Computed values

Q: What does DFT-r2SCAN give for the (001) face of Eu5Pd2 in C2/c (3.8 Å film)?
A: The total magnetic moment per atom is 5.3 μB/atom.

Task: estimate the TASK result for the (010) face of Ca2VO4 in Pbam (4.6 Å film).
Answer: total magnetic moment per atom 0.1 μB/atom

Task: estimate the DFT-HSE06 result for the (101) face of Pt2Ni3 in I4/mmm (10.6 Å film).
Answer: total magnetic moment per atom 0.7 μB/atom

Q: What does HISS give for RuTlTeO6 in P312?
A: The total magnetic moment per atom is 0.1 μB/atom.

Task: estimate the DFT-r2SCAN result for the (100) surface of CrFe3Ir4 in I4/mmm (9.3 Å film) (remark: doubtful: the cells may be in different spin or electronic states, so their differences needn't come from the stated change).
Answer: total magnetic moment per atom 1.2 μB/atom

Task: estimate the BLYP result for PuIn in P4/mmm.
Answer: total magnetic moment per atom 2.8 μB/atom

Task: estimate the mBEEF result for the (11-20) face of Li2UN2 in P-3m1 (6.9 Å film).
Answer: total magnetic moment per atom 0.4 μB/atom

Task: estimate the HISS result for Ca2FeO3Br in P4/nmm (remark: not the ground state).
Answer: total magnetic moment per atom 0.7 μB/atom

Q: What does DFT-r2SCAN give for the (110) face of HfZrRuCo in F-43m (9.0 Å film)?
A: The total magnetic moment per atom is 0.2 μB/atom.

Q: What does DFT (LDA) give for Cs2NiPdC4N4Br2 in I4/mmm?
A: The total magnetic moment per atom is 0.1 μB/atom.

Q: What does DFT-r2SCAN give for the (100) surface of MnFe2Ga in Immm (8.8 Å film)?
A: The total magnetic moment per atom is 2.3 μB/atom.

Task: estimate the DFT-r2SCAN result for the (100) face of RbNa2NiO2 in I4/mmm (6.9 Å film).
Answer: total magnetic moment per atom 0.2 μB/atom

Q: What does DFT-HSE06 give for the (100) face of RuCoNi in C2/m (20.9 Å film)?
A: The total magnetic moment per atom is 1.5 μB/atom.

Q: What does MS1 give for the (100) face of BaTiNiAs2 in I-4m2 (12.0 Å film)?
A: The total magnetic moment per atom is 0.1 μB/atom.

Q: What does DFT-r2SCAN give for CoPt2Pd2 in I4/mmm?
A: The total magnetic moment per atom is 0.7 μB/atom.

Q: What does BEEF-vdW give for Mg2CoBr6 in P-31m?
A: The total magnetic moment per atom is 0.3 μB/atom.

Task: estimate the DFT-HSE06 result for a (010) slab of Co2Pt2NiAl (about 7 Å thick (on the ordered crystal's own axes)).
Answer: total magnetic moment per atom 0.9 μB/atom

Q: What does HISS give for a (001) slab of Ni2PtF8 (about 8 Å thick (on the ordered crystal's own axes), with Cl for the outermost F)?
A: The total magnetic moment per atom is 0.4 μB/atom.

Task: estimate the HISS result for BaHo2PdO5 in P4/mbm.
Answer: total magnetic moment per atom 0.9 μB/atom

Q: What does DFT-HSE06 give for a freestanding sheet of chromium phosphorus tetrasulfide in C2/m (2 layers)?
A: The total magnetic moment per atom is 0.5 μB/atom.

Task: estimate the AM05 result for the (100) surface of FePt2Ni in I-4m2 (9.3 Å film).
Answer: total magnetic moment per atom 1.1 μB/atom

Q: What does DFT-PBEsol give for MnAg8Cu2 in C2/m?
A: The total magnetic moment per atom is 0.4 μB/atom.

Task: estimate the DFT-HSE06 result for rhombohedral CrCl3 in R-3.
Answer: total magnetic moment per atom 0.8 μB/atom
When CrCl3 (R-3) is measured, the saturation moment per atom is 0.75 μB (rhombohedral low-temperature phase, in a saturating field, 2 K, magnetization).

Q: What does DFT-PBEsol give for the (100) face of HfZrCoSi2 in I-4m2 (3.8 Å film)?
A: The total magnetic moment per atom is 0.0 μB/atom.

Task: estimate the HSE12 result for the (100) face of TaCo4Al3 in I4/mmm (4.1 Å film).
Answer: total magnetic moment per atom 0.7 μB/atom

Task: estimate the PBEsol+SOC result for TiAgIn in C2/m.
Answer: total magnetic moment per atom 0.2 μB/atom

Task: estimate the PBEsol+SOC result for the (101) face of FeCo3Ga2 in P4/mmm (5.4 Å film).
Answer: total magnetic moment per atom 0.9 μB/atom

Q: What does DFT-HSE06 give for the (100) face of PrSF in P4/nmm (5.8 Å film)?
A: The total magnetic moment per atom is 0.7 μB/atom.

Task: estimate the DFT-PBEsol result for Heusler-type trimanganese silicide (remark: doubtful).
Answer: total magnetic moment per atom 0.3 μB/atom

Task: estimate the DFT-HSE06 result for the (100) face of CoNi3Cu2 in Pmn2_1 (6.2 Å film).
Answer: total magnetic moment per atom 0.7 μB/atom

Task: estimate the DFT-PBEsol result for uranium monobismuthide in Fm-3m.
Answer: total magnetic moment per atom 1.4 μB/atom

Q: What does DFT-r2SCAN give for the (11-20) face of Co3Cu4 in R3m (3.7 Å film)?
A: The total magnetic moment per atom is 0.8 μB/atom.